Computed values

When NbOF₃ (space group Cmcm) is calculated with r2SCAN+rVV10, the density is 4.30 g/cm³, the energy above competing phases is -30 meV/atom and the cohesive energy is 5.75 eV/atom.

When Tm2SbTe3 (space group P-4m2) is calculated with r2SCAN+rVV10, the formation energy is -1.2 eV/atom.

When VMoAl₃Si (space group C2) is calculated with r²SCAN, the volume is 15 Å³/atom.

We ran r²SCAN on Tl4ZrS4 (space group P-421c) and found that its volume is 32 Å³/atom. As measured, Tl4ZrS4 (P-1) has a volume of 26.31 Å³/atom (296 K, diffraction).

We ran r2SCAN+rVV10 on LiYGeSe₄(201) (space group Pnma) and found that its surface energy is 0.6 J/m2.

When Zr₅Hg₂Tl₂C₂N₂ (space group P3̄m1) is calculated with r²SCAN, the volume is 17 Å³/atom.

We ran PBEsol on Na₂PdPtCuAg (space group P1̄) and found that its bulk modulus is 88 GPa.

We ran HSE06 on YHf2VO8 (space group I-42m) and found that its calculated band gap is 4.0 eV.

When Co₃Ni₂Pt(001) (space group C2/m) is calculated with r²SCAN, the surface energy is 1.5 J/m2.

We ran r²SCAN on H at an interstitial site (Hᵢ) in TaRhGe (space group F4̄3m) and found that its change of the cell's net moment with one H atom added is 0.00 μB.

We ran r²SCAN on VW6Tl (space group P4/nmm) and found that its density is 16.56 g/cm³, its energy above competing phases is 155 meV/atom, its cohesive energy is 6.72 eV/atom and its states at Fermi level is 0.52 per eV per atom.

We ran r2SCAN+rVV10 on Cs₁₀Ag₅MnTa₄Te₂₀ (space group Fddd) and found that its shear modulus is 5 GPa and its Young's modulus is 13 GPa.